Calculated properties

r2SCAN+SOC gives Sc2ZrIn [Pmm2] an atomic volume of 23.1 Å3/atom.
r2SCAN+SOC gives RbYIn2I6 [R3] an atomic volume of 48.3 Å3/atom.
MACE-MPA-0 (machine-learned potential) gives InGa3Ge4O14 [R-3m] an atomic volume of 10.2 Å3/atom.
DFT (r2SCAN) predicts that Cu2ZrAs2 [P-3m1] has an atomic volume of 17.1 Å3/atom.
DFT (r2SCAN) gives barium indium oxide [Ima2] (uniaxially strained by +2.4% along [100]) an atomic volume of 17.1 Å3/atom. Experimentally, unstrained Ba2In2O5 (Ima2) has a volume of 16.97 Å³/atom (diffraction).
DFT (r2SCAN) predicts that IrTaO4 [I41md] has an atomic volume of 11.4 Å3/atom.
DFT (r2SCAN) gives In3GaAl2Sb6 [Pmm2] an atomic volume of 32.1 Å3/atom.
DFT-PBEsol gives YVS4 [I41/amd] an atomic volume of 23.3 Å3/atom.